DFT results

Calculations on ScSbO4 (space group I-4m2) with r²SCAN, at 300 K with vibrations yield a mean atomic volume at room temperature (r²SCAN, lattice vibrations included) of 13.39 A^3/atom.

Calculations on Ca₃MgAl₆O₁₃ (space group R3m, no. 160) with r²SCAN, at 300 K with vibrations yield a mean atomic volume at room temperature (r²SCAN, lattice vibrations included) of 14.24 A^3/atom.

With r²SCAN, at 300 K with vibrations, we obtain for Co₂VSb (space group Fm3̄m, no. 225) a mean atomic volume at room temperature (r²SCAN, lattice vibrations included) of 13.55 A^3/atom.

Calculations on IrSi₃As₃ (space group Cm, no. 8) with r²SCAN, at 300 K with vibrations yield a mean atomic volume at room temperature (r²SCAN, lattice vibrations included) of 18.67 A^3/atom.

Calculations on spinel ZnSc₂S₄ with r²SCAN, at 300 K with vibrations yield a mean atomic volume at room temperature (r²SCAN, lattice vibrations included) of 20.82 A^3/atom.

With r²SCAN, at 300 K with vibrations, we obtain for MgAl₂Nb₄O₁₀ (space group Pnnm, no. 58) a mean atomic volume at room temperature (r²SCAN, lattice vibrations included) of 11.13 A^3/atom.

With r²SCAN, at 300 K with vibrations, we obtain for Hf₂TiWAl₃ (space group P6mm, no. 183) a mean atomic volume at room temperature (r²SCAN, lattice vibrations included) of 17.22 A^3/atom.

With r²SCAN, at 300 K with vibrations, we obtain for NiCuAl₂ (space group P4/mmm, no. 123) a mean atomic volume at room temperature (r²SCAN, lattice vibrations included) of 12.45 A^3/atom.

Calculations on Zr₂Rh₆B (space group Fm3̄m, no. 225) with r²SCAN, at 300 K with vibrations yield a mean atomic volume at room temperature (r²SCAN, lattice vibrations included) of 14.42 A^3/atom.

With r²SCAN, at 300 K with vibrations, we obtain for Sc₃Ni₂Os₄ (space group Cmcm, no. 63) a mean atomic volume at room temperature (r²SCAN, lattice vibrations included) of 15.70 A^3/atom.

Calculations on Dy₃Au₃Sb₄ (space group I4̄3d, no. 220) with r²SCAN, at 300 K with vibrations yield a mean atomic volume at room temperature (r²SCAN, lattice vibrations included) of 24.40 A^3/atom.

As measured, MgO (Fm-3m) has a volume of 9.34 Å³/atom (296 K, diffraction). Calculations on rocksalt MgO with r²SCAN, at 300 K with vibrations yield a mean atomic volume at room temperature (r²SCAN, lattice vibrations included) of 9.44 A^3/atom.

Experimentally, GeP3 (R-3m) has a volume of 17.81 Å³/atom (diffraction). Calculations on GeP₃ (space group R3̄m, no. 166) with r²SCAN+rVV10, at 300 K with vibrations yield a mean atomic volume at room temperature (r²SCAN, lattice vibrations included) of 18.02 A^3/atom.

With r²SCAN+rVV10, at 300 K with vibrations, we obtain for SnONH (space group C2/m, no. 12) a mean atomic volume at room temperature (r²SCAN, lattice vibrations included) of 11.43 A^3/atom.

With r²SCAN, at 300 K with vibrations, we obtain for Al₁₆SiSb₁₅ (space group I4̄3m, no. 217) a mean atomic volume at room temperature (r²SCAN, lattice vibrations included) of 29.20 A^3/atom.

With r²SCAN, at 300 K with vibrations, we obtain for ScCr(BO3)2 (space group R-3) a mean atomic volume at room temperature (r²SCAN, lattice vibrations included) of 9.42 A^3/atom.

Calculations on Cs₂HgCdF₆ (space group Fm3̄m, no. 225) with r²SCAN, at 300 K with vibrations yield a mean atomic volume at room temperature (r²SCAN, lattice vibrations included) of 18.87 A^3/atom.

Calculations on Cs₂HgPdF₆ (space group Fm3̄m, no. 225) with r²SCAN, at 300 K with vibrations yield a mean atomic volume at room temperature (r²SCAN, lattice vibrations included) of 18.28 A^3/atom.

Calculations on Nd₄Zn₁₂PbSnGe₄ (space group Pm, no. 6) with r²SCAN, at 300 K with vibrations yield a mean atomic volume at room temperature (r²SCAN, lattice vibrations included) of 20.00 A^3/atom.

With r²SCAN, at 300 K with vibrations, we obtain for Ra₄Re₆O₁₉ (space group I23, no. 197) a mean atomic volume at room temperature (r²SCAN, lattice vibrations included) of 14.83 A^3/atom.

Calculations on Ca5Ga6O14 (space group Cmc21) with r²SCAN, at 300 K with vibrations yield a mean atomic volume at room temperature (r²SCAN, lattice vibrations included) of 13.70 A^3/atom.

Calculations on Be₂GeO₄ (space group Pnma, no. 62) with r²SCAN, at 300 K with vibrations yield a mean atomic volume at room temperature (r²SCAN, lattice vibrations included) of 9.41 A^3/atom.

Calculations on anti-NiAs-type RhB with r²SCAN, at 300 K with vibrations yield a mean atomic volume at room temperature (r²SCAN, lattice vibrations included) of 10.21 A^3/atom.

Calculations on ordered K₁.₅Na₁.₅Bi (space group P3̄m1, no. 164) with r²SCAN+rVV10, at 300 K with vibrations yield a mean atomic volume at room temperature (r²SCAN, lattice vibrations included) of 37.60 A^3/atom.